Simulation summary

K₂V₃O₅ (potassium vanadium oxide) [Cm, monoclinic]
functional: r2SCAN+U
site magnetic moment (max.): 1.81 Bohr magnetons
net magnetization: 0.00 T
absolute value of the spin polarization at E_F: 0.0 %
magnetic energy difference ΔE = E_other − E_FM (lowest-energy other order): -68 meV per magnetic atom

AgNiPdF₅ (silver nickel palladium fluoride) [Pm, monoclinic]
functional: r2SCAN+U
site magnetic moment (max.): 1.72 Bohr magnetons
net magnetization: 0.00 T
magnetic energy difference ΔE = E_other − E_FM (lowest-energy other order): -79 meV per magnetic atom

Co2IrPt2 [P41212]
functional: r2SCAN
site magnetic moment (max.): 2.20 Bohr magnetons
net magnetization: 0.98 T
absolute value of the spin polarization at E_F: 35 %
magnetic energy difference ΔE = E_other − E_FM (lowest-energy other order): 126 meV per magnetic atom

ZnFe₃O₆ (zinc iron oxide) [R3, rhombohedral]
functional: r2SCAN+U
site magnetic moment (max.): 3.91 Bohr magnetons
net magnetization: 0.00 T
magnetic energy difference ΔE = E_other − E_FM (lowest-energy other order): -144 meV per magnetic atom

intermetallic CeZnSn [P6̄m2, hexagonal]
functional: r2SCAN
site magnetic moment (max.): 1.11 Bohr magnetons
absolute value of the spin polarization at E_F: 69 %

Fe₂Ge₂La₂N [C2/m, monoclinic]
functional: r2SCAN
site magnetic moment (max.): 2.45 Bohr magnetons
net magnetization: 0.00 T
absolute value of the spin polarization at E_F: 0.0 %
magnetic energy difference ΔE = E_other − E_FM (lowest-energy other order): -136 meV per magnetic atom

BaMnCuAs₂ (barium manganese copper arsenide) [I4̄m2, tetragonal]
functional: r2SCAN
site magnetic moment (max.): 3.83 Bohr magnetons
net magnetization: 0.42 T
absolute value of the spin polarization at E_F: 100 %
magnetic energy difference ΔE = E_other − E_FM (lowest-energy other order): 81.2 meV per magnetic atom

LuVO3 [Pnma]
functional: r2SCAN
site magnetic moment (max.): 1.50 Bohr magnetons
net magnetization: 0.43 T
magnetic energy difference ΔE = E_other − E_FM (lowest-energy other order): 4 meV per magnetic atom
measured: ordered moment 1.2 μB (single crystal, for V, single-crystal neutron diffraction and spherical neutron polarimetry)

Cs₂PbPdCl₆ (cesium lead palladium chloride) [Fm3̄m, cubic]
functional: r2SCANh
site magnetic moment (max.): 1.16 Bohr magnetons
net magnetization: 0.00 T

Fe₂Li₂O₁₁P₃ [Amm2, orthorhombic]
functional: r2SCAN+U
site magnetic moment (max.): 3.77 Bohr magnetons
net magnetization: 0.00 T
magnetic energy difference ΔE = E_other − E_FM (lowest-energy other order): -6 meV per magnetic atom

CoRhSe₄ (cobalt rhodium selenide) [P2/m, monoclinic]
functional: r2SCAN
site magnetic moment (max.): 1.60 Bohr magnetons
net magnetization: 0.18 T
absolute value of the spin polarization at E_F: 16 %
magnetic energy difference ΔE = E_other − E_FM (lowest-energy other order): 10 meV per magnetic atom

Ba₂BiCrO₆ (barium bismuth chromium oxide) [Fm3̄m, cubic]
functional: r2SCAN+rVV10
remark: the magnetic order is undecided
site magnetic moment (max.): 2.42 Bohr magnetons
net magnetization: 0.00 T
absolute value of the spin polarization at E_F: 0.0 %
magnetic energy difference ΔE = E_other − E_FM (lowest-energy other order): -3 meV per magnetic atom